MS2 predicts that GeSi2N4 in Pm, no. 6 (+2% [010] uniaxial strain) has a theoretical smallest direct gap of 4.168 eV.
rSCAN gives face-centered cubic silver a density of states within about 0.2 eV of the Fermi level of 0.258 states/eV per atom and a mean Fermi velocity of 14.68 10⁵ m/s.
PET-OMat-S (machine-learned potential) predicts that the In-Cd compound InCd3 in Pm-3m, no. 221 (at the lattice parameters of NbCd3) has a shear modulus (Hill average) of 10.95 GPa, a Young's modulus (Hill average) of 31.64 GPa, an elastic constant C11 of 124.1 GPa, an elastic constant C12 of 80.56 GPa, an elastic constant C44 of 6.65 GPa and a Poisson's ratio (Hill average) of 0.445.
PBE predicts that murdochite-type Mg6MnO8 (remark: doubtful) has an electron effective mass of 3.28 m_e.
PBE gives KAg2NbS4 in I-42m a density of 3.802 g/cm³, a mean distance to the nearest neighbour of 2.479 Å, a lattice constant a of 6.636 Å and a mean distance from the Nb site to its 4 nearest neighbours of 2.298 Å.
PBEsol predicts that a two-dimensional crystal of RuNiCl6 (ruthenium nickel chloride) has a mean distance to the nearest neighbour of 2.276 Å, a height between the outermost atoms of 2.527 Å, a lattice constant a of 5.882 Å and a mean distance from the Ni site to its 6 nearest neighbours of 2.271 Å.
PBE gives InGa2As3 (indium gallium arsenide) in Imm2, no. 44 (+1.5% [001] uniaxial strain) (remark: without LO-TO splitting) a highest zone-center phonon of 244 cm-1.
r2SCAN+D3(BJ)-ATM gives hafnium silicate in F-43m, no. 216 a theoretical band gap of 5.35 eV. In experiments on HfSiO4 (amorphous), the band gap is 6.0 eV.
MACE-MPA-0 (machine-learned potential) gives ordered Na0.25Li1.75O in P-43m, no. 215 a formation energy of -1.78 eV/atom.
HSE06@PBE gives GeSi7C8 in P3m1 (-0.75% uniaxial strain along [0001]) a theoretical smallest direct gap of 4.387 eV.
r2SCAN gives TiMo3CN3 in P3m1 (+0.8% biaxial strain in the (0001) plane) a volume of 10.2 Å³/atom.
PBEsol predicts that wurtzite indium nitride in P63mc, no. 186 ((10-10) in-plane biaxial strain of +3%, no out-of-plane cell relaxation) has a mean distance to the nearest neighbour of 2.192 Å, a shortest distance from N to its first shell of neighbours of 2.192 Å and a longest distance from N to its first shell of neighbours of 2.215 Å.
r2SCAN gives VSiC2 in P3m1, no. 156 a volume of 10.9 Å³/atom.
LDA predicts that platinum monogermanide in R-3m, no. 166 (at the lattice parameters of SnGe) has a density of states within about 0.2 eV of the Fermi level of 1.263 states/eV per atom.
SevenNet-l3i5 (machine-learned potential) gives HfSiC2 in P63mc, no. 186 (remark: without LO-TO splitting) a highest zone-center phonon of 782 cm-1.
PBE+D3(BJ) predicts that AsSbSeTe2 in R3m, no. 160 has a lowest optical phonon at the zone centre (negative if imaginary) of 51.53 cm⁻¹.
GW (G₀W₀@PBE) predicts that B1 strontium telluride (-1.2% [001] uniaxial strain) has a theoretical smallest direct gap of 3.681 eV. Experiment gives unstrained SrTe (Fm-3m) a smallest direct gap of 3.6 eV (optical spectroscopy).
HSE06@PBE predicts that Mg4PbSiO8 in F-43m, no. 216 (+3% equibiaxial strain in (111)) has a theoretical smallest direct gap of 3.052 eV.
MS2 predicts that Pd2TeSe3 in P21 (-2.25% biaxial strain in the (010) plane, other dimensions held) has a density of states within about 0.4 eV of the Fermi level of 0.537 states/eV per atom.
GFN1-xTB (tight binding) predicts that ordered Ge0.625Si0.375 in P3m1, no. 156 (+1% [11-20] uniaxial strain) has an energy relative to the unstrained cell of 0.750 meV/atom and a uniaxial stress, positive in tension of 1.004 GPa.
r2SCAN predicts that MnVO2F4 in P31, no. 144 has a magnetic moment of 0.50 μB/atom.
MACE-MPA-0 (machine-learned potential) predicts that Li4MgPbO4 in C2/m has a shear modulus (Hill average) of 36.98 GPa, a Young's modulus (Hill average) of 94.71 GPa, a Poisson's ratio (Hill average) of 0.281, a longitudinal speed of sound in a polycrystal of 5.239 km/s, a transverse speed of sound in a polycrystal of 2.893 km/s and an elastic Debye temperature of 417.4 K.
PBE predicts that ζ-FeZn13 (+1% equibiaxial strain in (001)) (remark: doubtful) has an energy relative to the unstrained cell of 1.043 meV/atom.
LDA predicts that PtSSe in P3m1, no. 156 has a formation energy of -0.44 eV/atom.
r2SCAN+D3(BJ) gives W2MoReS8 (tungsten molybdenum rhenium sulfide) in P-6m2, no. 187 (pressurized to 1 GPa) a lattice constant a of 3.168 Å, a lattice constant c of 24.21 Å, a density of 7.150 g/cm³, a mean distance to the nearest neighbour of 2.397 Å, a shortest distance from W to its first shell of neighbours of 2.404 Å and a longest distance from W to its first shell of neighbours of 2.405 Å.
r2SCAN predicts that 8H-zinc sulfide (+3% [0001] uniaxial strain) has a lowest optical phonon at the zone centre (negative if imaginary) of 33.83 cm⁻¹, a mean electronic relative permittivity of 5.438 and a long-wavelength refractive index (mean over directions) of 2.332. In the lab, unstrained ZnS (phase not stated) shows a refractive index of 2.3 (approximate). In the lab, unstrained ZnS (zincblende, F-43m) shows an electronic permittivity of 5.35.
PBE predicts that the Au-Ag compound AuAg in R-3m, no. 166 has a transverse speed of sound in a polycrystal of 1.335 km/s and an elastic Debye temperature of 172.1 K.
r2SCAN gives Pb2ZrSnO6 (lead zirconium tin oxide) in Pmm2, no. 25 (-0.75% [100] uniaxial strain) a volume of 14.2 Å³/atom.
SevenNet-0 (machine-learned potential) gives SrAg4AsBi in R3m, no. 160 a volume of 23.6 Å³/atom.
r2SCAN gives Sr2AlBiO6 (strontium aluminum bismuth oxide) in Fm-3m, no. 225 a theoretical smallest direct gap of 0.776 eV.
rigid-ion Morse (force field) predicts that Zn2TiGeO6 in R3, no. 146 (remark: without LO-TO splitting) has a highest zone-center phonon of 854 cm-1.
PET-OMat-S (machine-learned potential) gives HfTiN2 in P4/mmm (+0.5% biaxial strain in the (100) plane) an energy relative to the unstrained cell of 0.830 meV/atom and a mean in-plane stress, positive in tension of 2.435 GPa.